DFT results

With r2SCAN+U, we obtain for triclinic Ca2Co2B2P4O16(OH)2·4H2O (space group P-1) an atomic volume of 9.8 Å3/atom.
Calculations on double perovskite Sr2InReO6 with r2SCAN yield an atomic volume of 13.2 Å3/atom.
Calculations on orthorhombic Ho3 Tl5 (space group Cmcm) with r2SCAN yield an atomic volume of 26.1 Å3/atom.
Calculations on weberite-type La3TaO7 (space group Cmcm) with r2SCAN yield an atomic volume of 15.2 Å3/atom.
With r2SCAN, we obtain for orthorhombic Mg3 O4 Zn1 (space group Pmmm) an atomic volume of 9.4 Å3/atom.
In the lab, Lu1 O4 S5 U4 (I4/mmm) shows a volume of 17.65 Å³/atom (diffraction). With r2SCAN, we obtain for tetragonal Lu1 O4 S5 U4 (space group I4/mmm) an atomic volume of 18.0 Å3/atom.
In the lab, Y2Be2SiO7 (P-421m) shows a volume of 10.50 Å³/atom (diffraction). With r2SCAN, we obtain for melilite-type Y2Be2SiO7 an atomic volume of 10.5 Å3/atom.
With r2SCAN, we obtain for triclinic O5 S1 Sb1 (space group P-1) an atomic volume of 13.8 Å3/atom.